formula, space group, case, method, remark, atomic volume [Å³/atom], measured
Ge₅SiN₈, R3̄m, -, GGA-PBE, -, 10, -
WC-type MoP, -, "biaxial ε∥ = -1%, (0001) plane", SevenNet-0 (machine-learned potential), -, 14, unstrained MoP (P-6m2): volume = 14.35 Å³/atom (diffraction)
AgCuSe, P4/nmm, +1.5% uniaxial strain along [110], PET-OMAD-S (machine-learned potential), -, 17, unstrained AgCuSe (Pmmn): volume = 17.57 Å³/atom (diffraction)
FeCoS₂, R3̄m, -, PET-OMat-S (machine-learned potential), -, 14, -
Mg2HgZnO4, P4/mmm, +0.5% biaxial strain in the (100) plane, r²SCAN, -, 11, -
AgNbO₂S, Ima2, -, GGA-PBE, -, 16, -
TaNb₂P₃, P3m1, -, PET-MAD-S 1.6 (machine-learned potential), -, 20, -
MgZnO₂, P3m1, -, GGA-PBEsol, -, 12, -
Cs₂PbSnBr₆, P4/mmm, "biaxial ε∥ = +2.4%, (110) plane", PET-OMat-S (machine-learned potential), -, 43, -
Ta₃Nb₃Pb₂, R32, "biaxial ε∥ = +1.2%, (0001) plane", GGA-PBE, -, 20, -
C2Si3, Cm, -, MACE-MPA-0 (machine-learned potential), -, 12, -
WSiC₂, Pm, +1.5% strain applied along the [010] axis, SevenNet-l3i5 (machine-learned potential), -, 12, -
Mn2HfTiO6, R3, -, SevenNet-l3i5 (machine-learned potential), -, 12, -
Mo3CrCN3, Pm, at 1.5 GPa, SCAN, -, 10, -
ScIn₂Al₂N₅, C2/m, -, LDA, -, 10, -
CrP, I4/mmm, -, GGA-PBE, -, 15, CrP (Pnma): volume = 12.47 Å³/atom (diffraction)
SnSi₇, R3m, -, GGA-PBE, -, 22, -
Ag₆PbO₅, I4mm, -, r²SCAN, doubtful: it relaxed to a cell whose proportions differ from the given one's by over 8%, 15, -
Re₃Fe₃Pd₂, Amm2, -, GGA-PBEsol, -, 13, -
TiMo₆Al, Pm3̄, -1.5% strain applied along the [111] axis, GGA-PBE, -, 16, -
CaBaZr₂O₆, P4/mmm, -, r²SCAN, -, 14, -
Ga₂AlNP₂, Imm2, P = 10 GPa, GGA-PBE, -, 16, -
SnGe₂Te₃, Cm, -, MACE-MPA-0 (machine-learned potential), -, 30, -
Cd₈Se₃Te₅, Pm, "Pm ordering, 54% unlike pairs", r²SCAN, -, 33, -
MoW2S9, Cmmm, at 4 GPa, GFN1-xTB (tight binding), -, 26, -
HgZnSeTe, R3m, -3% strain applied along the [0001] axis, PBE+D3(BJ), -, 28, -
Chevrel-phase Mo₆PbS₈, -, "biaxial ε∥ = -1.2%, (0001) plane", GGA-PBEsol, -, 18, unstrained Mo6PbS8 (R-3): volume = 18.63 Å³/atom (diffraction)
In7Te10, R32, +2.4% biaxial strain in the (11-20) plane, PET-MAD-S 1.6 (machine-learned potential), -, 39, unstrained In7Te10 (R32): volume = 35.52 Å³/atom (diffraction)
WMoS₄, P3̄m1, -, optB86b-vdW, -, 18, -
Al₄P₂BiSb, Pmm2, -2.4% strain applied along the [010] axis, PBE+D3(BJ), -, 25, -
zinc-blende SiGe, F-43m, -, rVV10, -, 22, -
PdS₂, I4₁/amd, -, GGA-PBE, -, 22, PdS2 (Pbca): volume = 18.99 Å³/atom (diffraction)